## CdAt$_{2}$ (I$\bar{4}$2d, tetragonal)
PET-MAD-S 1.6 (machine-learned potential) results
remark: doubtful: it relaxed to a cell whose proportions differ from the given one's by over 8%
formation energy from the elements: -0.72 eV per atom

## Sc$_{2}$MnFeCoAl (P2/m, monoclinic), (2+2) SL
PET-OMat-S (machine-learned potential) results
bulk modulus K: 85 GPa

## CrFeIr$_{6}$ (P4/mmm, tetragonal), (1+1) SL
SevenNet-0 (machine-learned potential) results
mean atomic volume: 13.9 Å^3/atom

## Ca$_{4}$CdSn$_{2}$ (R$\bar{3}$m, rhombohedral)
PBEsol results
calculated electronic band gap: 0.00 eV

## Hf$_{2}$Pd$_{2}$Ni$_{2}$ZnGa (P$\bar{4}$m2, tetragonal), (2+2) SL
r2SCAN results
N(E) within ~0.4 eV of E$_{F}$: 0.564 states/eV per atom

## Co2Cu3Pd3 (Pmmn), 2 + 2 superlattice
PBEsol+DMFT results
calculated electronic band gap: 0.00 eV

## CdHgTe2 (P3m1), 2 + 2 superlattice
r2SCAN results
VRH shear modulus G: 13.49 GPa
E$_{VRH}$: 36.40 GPa
isotropic Poisson ratio (VRH): 0.349
polycrystalline longitudinal sound velocity: 2.956 km s⁻¹
speed of sound (shear waves, polycrystal): 1.424 km s⁻¹
Debye temperature Θ$_{D}$ from the average sound velocity: 145.1 K

## HfCuGa (P63/mmc)
LDA results
N(E) within ~0.4 eV of E$_{F}$: 0.623 states/eV per atom

## Zr$_{3}$Ti$_{3}$CN$_{2}$ (P$\bar{3}$1m, trigonal), (2+2) SL
PBEsol results
N(E) within ~0.4 eV of E$_{F}$: 0.839 states/eV per atom
spin polarization around the Fermi energy: -1.38 %
maximum atom-resolved spin moment: 0.063 μ_B

## SrLiP (P$\bar{6}$m2, hexagonal)
r2SCAN results
elastic constant C$_{44}$: 20.92 GPa
isotropic Poisson ratio (VRH): 0.213
polycrystalline longitudinal sound velocity: 5.351 km s⁻¹
speed of sound (shear waves, polycrystal): 3.230 km s⁻¹
Debye temperature Θ$_{D}$ from the average sound velocity: 376.6 K

## CoSi$_{2}$ (I4/mcm, tetragonal)
SevenNet-l3i5 (machine-learned potential) results
mean atomic volume: 12.2 Å^3/atom
expt.: CoSi2 (Fm-3m): volume = 12.87 Å³/atom (diffraction)

## MoWCoNi (P4/nmm), 1 + 1 superlattice
LDA results
net spin moment: 0.00 μB per atom

## Cu$_{3}$Ni$_{3}$Li$_{2}$ (R$\bar{3}$m, rhombohedral), (1+1) SL
PBEsol results
N(E) within ~0.4 eV of E$_{F}$: 0.829 states/eV per atom

## wurtzite SiC
r2SCAN+D3(BJ) results
mean atomic volume: 10.2 Å^3/atom
expt.: volume = 10.34 Å³/atom (diffraction)

## BaZnO2 (R-3m)
PBEsol results
strong-absorption onset (α = 10 μm⁻¹): 3.499 eV
R at 589 nm: 11.39 %
index of refraction at 589 nm: 2.019
extinction coefficient k at 589 nm: 0.000
index of refraction at 193 nm: 1.496
extinction coefficient k at 193 nm: 1.062

## Ta$_{4}$VWMn$_{2}$ (P4/mmm, tetragonal), (2+2) SL
mBEEF results
remark: doubtful: it includes the strain energy of another functional's geometry
formation energy from the elements: -0.07 eV per atom

## Ge$_{2}$InGaBi$_{2}$Se$_{2}$ (P3m1, trigonal), (1+1) SL
LDA results
hole eff. mass (directional harmonic avg.): 0.256 m_0

## Rb$_{2}$MnBr$_{2}$Cl$_{2}$ (I4/mmm, tetragonal), (1+1) SL
PET-OMat-S (machine-learned potential) results
remark: not the ground state
formation energy from the elements: -1.65 eV per atom

## Mg4ZnHgAs4 (P3m1), 2 + 2 superlattice
r2SCAN results
50th-percentile optical transition energy: 3.562 eV

## ZrTiMo$_{2}$Mg$_{2}$C$_{2}$ (P3m1, trigonal), (1+1) SL
HSE06 results
N(E) within ~0.4 eV of E$_{F}$: 0.535 states/eV per atom

## CrMoAs$_{4}$ (P$\bar{6}$m2, hexagonal), (1+1) SL
PBEsol results
R at 589 nm: 46.88 %
index of refraction at 589 nm: 4.527
extinction coefficient k at 589 nm: 1.883
index of refraction at 193 nm: 1.422
extinction coefficient k at 193 nm: 2.498

## Ta$_{2}$NiRh (P2/m, monoclinic), (2+2) SL
HSE06 results
N(E) within ~0.4 eV of E$_{F}$: 0.606 states/eV per atom

## NaLiPbGeBr$_{3}$Cl$_{3}$ (R3, rhombohedral), (2+2) SL
HSE06 results
theoretical density: 3.519 g/cm^3
average distance from each atom to its closest neighbor: 2.540 Å
a: 7.250 Å
length of lattice vector c: 40.78 Å
mean separation ⟨d⟩ between chlorine and its 4 closest neighbors: 2.894 Å
mean separation ⟨d⟩ between bromine and its 4 closest neighbors: 2.977 Å

## CsKAgF$_{5}$ (Pmm2, orthorhombic), (2+2) SL
optPBE-vdW results
calculated electronic band gap: 0.00 eV

## Fe$_{2}$Ni$_{5}$Pd$_{5}$ (Pmmm, orthorhombic), (1+1) SL
PBEsol results
net spin moment: 0.93 μB per atom

## VTe$_{2}$ (P$\bar{3}$m1, trigonal)
HSE06 results
net spin moment: 0.51 μB per atom

## Rh$_{10}$SnPb (Cmmm, orthorhombic), (1+1) SL
PET-OMat-S (machine-learned potential) results
formation energy from the elements: -0.04 eV per atom

## Ti$_{6}$TlInN$_{2}$ (P4/mmm, tetragonal), (2+2) SL
r2SCAN-L results
N(E) within ~0.4 eV of E$_{F}$: 1.077 states/eV per atom

## La2Pd2Ga4SiGe (Pmn21), 2 + 2 superlattice
v2-sregTM results
N(E) within ~0.4 eV of E$_{F}$: 0.289 states/eV per atom

## HfZrFe$_{7}$ (Cm, monoclinic), (1+1) SL
PET-OMat-S (machine-learned potential) results
mean atomic volume: 13.4 Å^3/atom

## ScInTe$_{2}$ (P$\bar{6}$m2, hexagonal), (4+4) SL
optPBE-vdW results
N(E) within ~0.4 eV of E$_{F}$: 0.452 states/eV per atom

## ZrSnPt$_{2}$S$_{2}$Se$_{6}$ (Pm, monoclinic), (2+2) SL
HSE12s results
calculated electronic band gap: 1.00 eV